PBE+D3(BJ) predicts that ordered WS$_{0.25}$Se$_{1.75}$ (Pm) (biaxially strained by +0.5% in the (001) plane) has an average volume per atom of 19.7 Å^3/atom.
PBE predicts that stishovite (SiO$_{2}$) (P4$_{2}$/mnm) ([110] axis strained by +4.5%, remaining dimensions unchanged) has a calculated E$_{gap}$ of 4.67 eV. In the lab, unstrained SiO2 (P42/mnm) shows an optical gap of 8.75 eV (single crystal, 290 K, optical absorption threshold).
PBEsol gives ordered W$_{0.5}$Mo$_{0.5}$Si$_{2}$ (P2) (uniaxially strained by +1.5% along [100]) a strain energy per atom of 3.510 meV atom⁻¹ and an applied uniaxial stress (σ > 0 for tension) of 5.656 GPa.
LDA gives cobalt nickel silicide (Co$_{3}$Ni$_{2}$Si$_{10}$) (C2/m) (+1.5% [010]/[001] shear strain) a DOS within ~0.4 eV of E$_{F}$ of 0.208 states/eV per atom, a strain energy per atom of 0.640 meV atom⁻¹ and a σ$_{shear}$ of 1.105 GPa.
PBE gives PbSnBi$_{2}$ intermetallic (R3m) a lattice parameter a of 4.679 Å, a unit cell dimension c of 28.62 Å, a mass density of 6.829 g/cc and an average nearest-neighbor distance of 2.991 Å.
PET-MAD-S 1.6 (machine-learned potential) gives ordered AlP$_{0.2}$As$_{0.8}$ (R3m) a lowest optical-branch frequency at the BZ center (negative for an imaginary mode) of 53.89 1/cm.
r2SCANh gives yttrium scandium gallium nitride (YScGaN$_{3}$) (P3m1) a calculated E$_{gap}$ of 1.84 eV.
PBE predicts that Pb2SSe (Pmm2) (+0.5% uniaxial strain along [010]) has a strain energy per atom of 0.227 meV atom⁻¹ and an applied uniaxial stress (σ > 0 for tension) of 0.543 GPa.
HSE06@PBE predicts that InGaAlN3 (Imm2) has a calculated E$_{gap}$ of 2.33 eV.
PBEsol predicts that Si$_{2}$CGe (Pm) ([001] axis strained by +2.4%, remaining dimensions unchanged) has an average nearest-neighbor distance of 2.065 Å, a distance from silicon to the closest atom in its first coordination shell of 1.926 Å and a maximum distance from Si to its first-shell neighbors of 2.409 Å.
PET-OMAD-S (machine-learned potential) gives ordered Ba$_{0.5}$Sr$_{0.5}$Pd$_{2}$Sb$_{2}$ (C2/m) an E$_{f}$ of -0.79 eV atom⁻¹.
LDA predicts that Pt (Fm$\bar{3}$m) has a DOS within ~0.4 eV of E$_{F}$ of 1.559 states/eV per atom.
EAM (force field) predicts that Ti (Fm-3m) has a G$_{VRH}$ of 46.54 GPa, a Young's modulus E in the Hill approximation of 121.7 GPa, a C$_{11}$ of 143.2 GPa, a C$_{12}$ of 86.52 GPa, a C$_{44}$ of 64.91 GPa and a Poisson's ratio (Voigt–Reuss–Hill average) of 0.308. When Ti (P63/mmc) is measured, the shear modulus is 43.8 GPa (293 K), the Young's modulus is 107 GPa (>99% pure) and the Poisson's ratio is 0.345 (polycrystal).
HSE06 gives an atomically thin sheet of indium sulfide (InS) a calculated lowest direct bandgap of 2.955 eV.
MACE-MPA-0 (machine-learned potential) predicts that Li4SnO4 (P-1) has a G$_{VRH}$ of 40.26 GPa, a Young's modulus E in the Hill approximation of 102.3 GPa, a Poisson's ratio (Voigt–Reuss–Hill average) of 0.271, an isotropic aggregate V$_{P}$ of 5.992 km s⁻¹, a transverse acoustic velocity v$_{T}$ in polycrystalline form of 3.359 km s⁻¹ and an elastic Debye temperature θ$_{D}$ of 502.3 K.
PBEsol predicts that RbNaH2O2 (Pm) (-1% uniaxial strain along [001]) has a lowest optical-branch frequency at the BZ center (negative for an imaginary mode) of -187.5 1/cm and a direction-averaged optical dielectric constant of 2.341.
SevenNet-l3i5+D3(BJ) (machine-learned potential) predicts that Li2ZrN2 (P-3m1) has a lowest optical-branch frequency at the BZ center (negative for an imaginary mode) of 248.7 1/cm.
r2SCAN+D3(BJ) predicts that ordered W$_{0.5}$Mo$_{0.5}$SSe (P$\bar{6}$m2) (biaxially strained by -0.5% in the (0001) plane) has a calculated lowest direct bandgap of 0.722 eV. As measured, W0.5Mo0.5SSe (alloy, P63/mmc) has an optical gap of 1.74 eV (nanostructure, UV-Vis absorbance).
SevenNet-0 (machine-learned potential) gives TaNbS5 (I4mm) (remark: without LO-TO splitting) a maximum zone-center phonon frequency (no LO-TO splitting) of 514 1/cm.
LDA predicts that phenacite-type Ge$_{3}$N$_{4}$ (ε$_{biax}$ = +3% in the (0001) plane, all other strains zero) has a calculated E$_{gap}$ of 1.03 eV.
SevenNet-0 (machine-learned potential) predicts that PbGe$_{5}$C$_{2}$ (P3m1) (8 GPa) has an average volume per atom of 16.6 Å^3/atom.
PET-MAD-S 1.6 (machine-learned potential) gives TaNbC2 (P4/mmm) an average volume per atom of 11.2 Å^3/atom.
PBEsol predicts that AgAuCuBi intermetallic (P3m1) has a mass density of 12.55 g/cc, an average nearest-neighbor distance of 2.731 Å, a lattice parameter a of 3.163 Å, a unit cell dimension c of 8.811 Å and a mean distance d$_{avg}$ of the 12 nearest atoms from the Bi site of 3.090 Å.
revTPSS predicts that Ba2TiRuO6 (C2/m) has a DOS within ~0.2 eV of E$_{F}$ of 0.207 states/eV per atom, a spin polarization near the Fermi level of -62.93 % and a largest local spin magnetic moment μ$_{spin}$ of 1.405 μB.
rigid-ion Morse (force field) predicts that cubic SrTiO3 (Pm-3m) has an average volume per atom of 12.1 Å^3/atom. Experimentally, SrTiO3 (Pm-3m) has a volume of 11.91 Å³/atom (diffraction).
MACE-MPA-0 (machine-learned potential) gives ordered Mg$_{0.25}$Cd$_{0.25}$Zn$_{0.5}$O (Pm) a lowest optical-branch frequency at the BZ center (negative for an imaginary mode) of 24.84 1/cm.
PBE predicts that FeCuSeTe (Pmm2) has a largest local spin magnetic moment μ$_{spin}$ of 3.072 μB.
LDA gives Hf$_{2}$CN (C2/m) (chemically ordered, C2/m) a DOS within ~0.4 eV of E$_{F}$ of 0.209 states/eV per atom.
HSE06 predicts that an atomically thin sheet of gadolinium yttrium bromide (GdYBr$_{6}$) has a CBM depth below vacuum of 3.07 eV.
PBE predicts that InAl3O6 (Cm) has an average volume per atom of 10.7 Å^3/atom.
PBEsol gives cubic ZrSrO$_{3}$ (7.5 GPa) (remark: doubtful) a reciprocal of the direction-averaged inverse hole effective mass of 1.171 m_0.
PET-MAD-S 1.6 (machine-learned potential) gives wurtzite ZnO (P63mc) (+3% biaxial strain in the (0001) plane) a lowest optical-branch frequency at the BZ center (negative for an imaginary mode) of 99.90 1/cm.